DFT results

According to DFT-PBE, KO in P-62m, No. 189 has a static dielectric constant of 7.3.
According to PBEsol+D3(BJ)-ATM, sellaite (F2Mg) has a static dielectric constant of 5.3. In the lab, it shows a static permittivity of 5 (bulk value).
According to DFT-PBEsol, wurtzite MgO (biaxially strained by +3% in the (11-20) plane) has a static dielectric constant of 6.2. Experiment gives unstrained MgO (phase not stated) a static permittivity of 9.8 (single crystal, 80 K, at 8 GHz).
At the DFT-r2SCAN level, AgF2H in R-3m, No. 166 (fixed NaHF2 cell) shows a static dielectric constant of 5.1.
According to DFT-PBEsol, buetschliite (C2CaK2O6) has a static dielectric constant of 7.2.
At the PBE+D3 level, rock-salt HNa shows a static dielectric constant of 9.0.
According to PBE+D3(BJ), 3R-WS2 in R3m (-2.25% biaxial strain in the (0001) plane) has a static dielectric constant of 11.6.
At the DFT-r2SCAN level, ordered AlP0.5As0.5 in P3m1, No. 156 (biaxially strained by +1.5% in the (0001) plane) shows a static dielectric constant of 10.0.
According to DFT-PBEsol, wurtzite OZn in P63mc, No. 186 (under 8 GPa pressure) (remark: doubtful) has a static dielectric constant of 9.6. Experimentally, OZn (P63mc) at ambient pressure has a static permittivity of 8.84 (300 K, for longitudinal acoustic mode).
At the DFT (LDA) level, Al3P2As in Imm2 (+1.6% biaxial strain in the (001) plane) shows a static dielectric constant of 10.9.
According to DFT-PBEsol, diamond (C) (+1% (111) biaxial strain, out-of-plane dimension fixed) has a static dielectric constant of 5.9. In experiments on unstrained C (diamond, Fd-3m), the static permittivity is 5.5.
At the DFT-PBE level, ordered Hf0.5Zr0.5O2 in P-4m2, No. 115 (-0.8% uniaxial deformation along [110]) shows a static dielectric constant of 107.1. In the lab, Hf0.5Zr0.5O2 (orthorhombic Pca2_1 (ferroelectric), Pca21) shows a static permittivity of 32 (film, 10 nm, 300 K, capacitance-electric field measurement).
At the DFT-PBE level, InN3Sc2 in Immm, No. 71 (under uniaxial strain of -3.6% in the [100] direction, other dimensions fixed) shows a static dielectric constant of 43.1.
According to DFT-PBEsol, ClRb in Pm-3m, No. 221 (biaxially strained by +1% in the (110) plane) has a static dielectric constant of 8.1. Experimentally, unstrained ClRb (Fm-3m) has a static permittivity of 4.95.
At the DFT-PBEsol level, rutile-type O2Si (+2.4% uniaxial deformation along [110]) shows a static dielectric constant of 12.3. Experimentally, unstrained O2Si (amorphous, silica glass) has a static permittivity of 3.8 (298 K).
According to DFT-PBEsol, ordered Sc0.5In0.5N in R-3m, No. 166 has a static dielectric constant of 42.9.